Calculated properties

MACE-MPA-0 (machine-learned potential) run on Sc4Au3Zn (P4/mmm) (remark: without LO-TO splitting) finished: highest-frequency Γ mode without LO–TO splitting = 195 cm-1
GGA-PBEsol run on BaCdBiBr (#129) finished: crystallographic density D_x = 7.145 g cm⁻³, average nearest-neighbor distance = 3.128 Å, length of lattice vector a = 4.940 Å, c = 10.26 Å, mean bond length between the Br site and its 4 nearest neighbours = 3.206 Å
HSE06 hybrid DFT run on Ag2Rh5 (#139) finished: density of states within about 0.2 eV of the Fermi energy = 0.715 states/eV per atom
DFT-LDA run on RuFe2Al3 (#123) finished: calculated band gap E_g = 0.00 eV
PBEsol+DMFT run on MgNi3O4 (Pm-3n) finished: calculated band gap E_g = 0.00 eV
HSE06 hybrid DFT run on FePd4Ni4 (#12), +2% isotropic strain within the (100) plane (remark: doubtful: the cells may be in different spin or electronic states, so their differences needn't come from the stated change) finished: density of states within about 0.2 eV of the Fermi energy = 0.284 states/eV per atom, spin polarization near the Fermi level = -43.51 %, largest local magnetic moment (spin contribution) = 3.606 μB
r2SCAN meta-GGA run on Hf5Os4Co (#123) finished: formation energy from the elements = -0.72 eV/atom
HSE06 hybrid DFT run on CrMoAs2 (#26), at 12 GPa finished: calculated band gap E_g = 0.00 eV
r2SCAN meta-GGA run on AgAlTiSe4 (#82) finished: calculated minimum direct band gap = 1.594 eV
SOGGA run on C3I3Sb3 (#167), at 3 GPa finished: harmonic average of the effective mass of holes over crystal directions = 0.702 m₀
LDA+SOC run on manganese orthotellurate (#148) finished: net magnetic moment μ = 1.50 μB/atom
MACE-MPA-0 (machine-learned potential) run on EuIn2 (Imma) finished: Debye temperature from elastic constants = 183.0 K
r2SCAN meta-GGA run on tantalum dioxide (#88) finished: lowest zone-center optical phonon frequency (negative if imaginary) = 54.50 cm-1
HSE06 hybrid DFT run on stannite Cu2ZnGeS4 (I-42m), +2% uniaxial strain along [001] finished: calculated band gap E_g = 1.79 eV; vs experiment: unstrained Cu2ZnGeS4 (stannite, I-42m): band gap = 2.25 eV (300 K, direct)
HSE06 hybrid DFT run on LiSc4Co2 (#166) (remark: doubtful: it relaxed to a cell whose proportions differ from the given one's by over 8%) finished: density of states within about 0.2 eV of the Fermi energy = 0.532 states/eV per atom, Hill shear modulus = 24.95 GPa, Hill-averaged Young's modulus = 67.93 GPa, C11 = 117.0 GPa, C12 = 64.32 GPa, C13 = 59.49 GPa
CHGNet 0.3.0 (machine-learned potential) run on Co9ZnGa2 (P4/mmm), -1.5% biaxial strain in the (001) plane finished: mean atomic volume = 11.3 A^3/atom
r2SCAN meta-GGA run on Sn4SeS3 (#6), -3.6% biaxial strain parallel to (010), zero out-of-plane strain finished: calculated minimum direct band gap = 0.605 eV; vs experiment: SnS0.75Se0.25 (alloy, orthorhombic, Pnma): smallest direct gap = 1.2 eV (film, UV-Vis transmission)
DFT-LDA run on AuAlSe2 (#122) finished: mean atomic volume = 23.3 A^3/atom
GGA-PBEsol run on Hf2Zr2N3 (#160), uniaxially strained by -0.8% along [0001] finished: density of states within about 0.2 eV of the Fermi energy = 0.637 states/eV per atom, energy relative to the unstrained structure = 0.861 meV atom⁻¹, uniaxial stress σ (positive in tension) = -2.553 GPa
SCAN run on Sb4S3Se3, atomically thin sheet (remark: doubtful) finished: IP = 5.64 eV
TM run on Sb2AsTe (#166) finished: formation energy from the elements = 0.02 eV/atom
r2SCAN meta-GGA run on PbSrTi2O6 (#123), at 6 GPa finished: calculated minimum direct band gap = 2.526 eV
BLYP+D3(BJ) run on Ag3GeF7 (R3m), +3% uniaxial strain along [11-20] finished: calculated band gap E_g = 0.73 eV
r2SCAN meta-GGA run on CaMgMo2N6 (#1), -2% isotropic strain within the (010) plane finished: length of lattice vector a = 3.632 Å, lattice constant b = 5.427 Å, c = 7.279 Å, crystallographic density D_x = 4.132 g cm⁻³, average nearest-neighbor distance = 1.818 Å, d_min(Ca–first shell) = 2.388 Å